compound, symmetry, case, method, remark, result, experimental value
calcium manganese fluoride (CaMn2F10), C2, -, DFT-r2SCAN, -, "computed E_g sampled on the k-grid (possibly larger than the full-zone gap, set to 0 when less than 0.1 eV) 1.22 eV", -
ordered In0.25Ga0.25Al0.5Sb, Pmm2, -, PET-OMAD-S (machine-learned potential), -, bulk modulus B 48 GPa, -
scandium cadmium indium carbide (ScCdInC2), P-4m2, -, PET-OMAD-S (machine-learned potential), without LO-TO splitting, maximum zone-center phonon frequency (no LO-TO splitting) 476 1/cm, -
defect chalcopyrite Ga2ZnSe4, -, -, HSE06@PBE, -, computed direct band gap 2.419 eV, "band gap 2.2 eV (defect chalcopyrite, 298 K, approximate)"
SnSi4Ge5, I-4m2, -, DFT-PBEsol, -, atomic volume 22.8 A^3/atom, -
zinc telluride (ZnTe), F-43m, -, PBE+D3, without LO-TO splitting, maximum zone-center phonon frequency (no LO-TO splitting) 180 1/cm, "highest zone-centre phonon 177 cm⁻¹ (zinc blende, single crystal, 300 K, off-resonance Raman)"
iron sulfide (FeS), P63/mmc, -, MS2, -, density of electronic states g(E) within roughly 0.2 eV on either side of the Fermi level 0.595 states/eV per atom; Fermi velocity averaged over the Fermi surface 2.280 10⁵ m/s, -
titanium bromide (TiBr2), -, sheet, DFT-r2SCAN, -, EA 4.25 eV, -
barium copper sulfide (BaCu2S2), I4/mmm, [100] axis strained uniaxially by +2%, DFT-r2SCAN, -, lowest optical phonon frequency at Γ (imaginary shown as negative) 61.30 1/cm, -
CuVCl2F, P2/m, -, DFT-r2SCAN, not the ground state, magnetization M 0.60 μB per atom, -
Sc2AsN, Cm, lattice parameters set to Ga2AsN values, DFT-PBEsol, -, mean nearest-neighbor separation 2.125 Å; average first-shell bond length around the Sc site 2.023 Å, -
InOCl, -, sheet, DFT-PBE, -, EA 5.17 eV, -
ordered Ta0.75Nb0.25NO, Cm, -, PET-OMat-S (machine-learned potential), -, modulus of rigidity (Hill average) 67.70 GPa; Young's modulus (Voigt–Reuss–Hill average) 184.3 GPa; ν_VRH 0.361; longitudinal sound speed in the polycrystalline material 6.407 km/s; aggregate shear-wave velocity V_S 2.990 km/s; Debye temperature derived from elastic moduli 417.8 K, -
Ba2Bi2O5, P21/c, +1.2% biaxial strain in the (001) plane, DFT-PBE, -, computed direct band gap 2.090 eV, -
lutetium bismuth tantalum selenide (LuBiTa2Se8), Cm, -, DFT-PBEsol, -, hole conductivity effective mass (directional harmonic mean) 0.791 m_e, -
SnGeO4, Cmmm, -0.8% uniaxial strain along [100], PET-MAD-S 1.6+D3(BJ) (machine-learned potential), without LO-TO splitting, maximum zone-center phonon frequency (no LO-TO splitting) 819 1/cm, -